DFT results

Within optB86b-vdW, In3SbSe3 (space group R3m) is found to have a volume of 29 Å³/atom.
FeLaCaAs4 (space group Fmm2) was studied in r²SCAN, where its volume equals 23 Å³/atom.
In5RhSm (space group P4/mmm) was studied in r²SCAN, where its volume equals 23 Å³/atom.
BN (space group P63/mmc) was studied in r²SCAN, where its volume equals 9 Å³/atom. Experimentally, it has a volume of 9.04 Å³/atom (diffraction).
Within r²SCAN+rVV10, ZnOHF (space group P3m1) is found to have a volume of 9 Å³/atom. When ZnOHF (Pnma) is measured, the volume is 9.38 Å³/atom (diffraction).
Within r²SCAN, cubic MnCsF3 is found to have a volume of 16 Å³/atom.
Within PBE, Li3NaCl4 (space group Pm-3m) is found to have a volume of 19 Å³/atom.
Within r²SCAN, FeCsOS (space group Ima2) is found to have a volume of 23 Å³/atom.
La3Mg2SbO9 (space group P-3c1) was studied in r²SCAN, where its volume equals 13 Å³/atom.
AlMnLiO4 (space group Imma) was studied in r²SCAN+U, where its volume equals 9 Å³/atom.
GaPd2Eu (space group Cmcm) was studied in r²SCAN, where its volume equals 20 Å³/atom.
BiNaO2 (space group C2/c) was studied in r²SCANh, where its volume equals 15 Å³/atom. Experimentally, it has a volume of 15.60 Å³/atom (diffraction).
CoNiBe2 (space group P4/mmm) was studied in PBE, where its volume equals 9 Å³/atom.
Within r²SCAN+rVV10, CaCsAs (space group P4/nmm) is found to have a volume of 36 Å³/atom.
Within PBE, Fe2PrB6 (space group Pmma) is found to have a volume of 9 Å³/atom.
Within r²SCAN, Cr2ZnTeSe3 (space group R-3m) is found to have a volume of 22 Å³/atom.
CoMnF8 (space group P-1) was studied in r²SCAN, where its volume equals 12 Å³/atom.
Within r²SCAN+rVV10, PdRb4Sb4 (space group C2/m) is found to have a volume of 37 Å³/atom.
InZr2F9 (space group P321) was studied in PBE, where its volume equals 21 Å³/atom.
Within r²SCAN, Ba2Be2O(BO3)2 (space group P312) is found to have a volume of 12 Å³/atom.
Within r²SCAN+rVV10, HgKSb (space group P63/mmc) is found to have a volume of 33 Å³/atom.
PbLiOBr (space group P4/nmm) was studied in r²SCAN, where its volume equals 23 Å³/atom.
Within r²SCAN+rVV10, TlPrHgTe3 (space group P63mc) is found to have a volume of 36 Å³/atom.
Within r²SCAN+U, Cr2Ag3F12 (space group P-3) is found to have a volume of 21 Å³/atom.
Within r²SCAN, ZrMgN2 (space group R-3m) is found to have a volume of 11 Å³/atom.
Within r²SCAN, WRuLiO6 (space group P-31c) is found to have a volume of 10 Å³/atom.
NaGdSiS4 (space group P21/c) was studied in r²SCAN, where its volume equals 23 Å³/atom.
Fe3VTa2 (space group P63/mmc) was studied in r²SCAN, where its volume equals 14 Å³/atom.
Within r²SCAN, CoAsTe (space group P212121) is found to have a volume of 18 Å³/atom.
NiF3 (space group R-3) was studied in HSE06, where its volume equals 11 Å³/atom.
Within r²SCAN, Ni2Hg3Te2F6 (space group P-3m1) is found to have a volume of 19 Å³/atom.
VMgO3 (space group Cmcm) was studied in r²SCAN, where its volume equals 14 Å³/atom. Measurements on VMgO3 (Cmmm) find a volume of 13.88 Å³/atom (diffraction).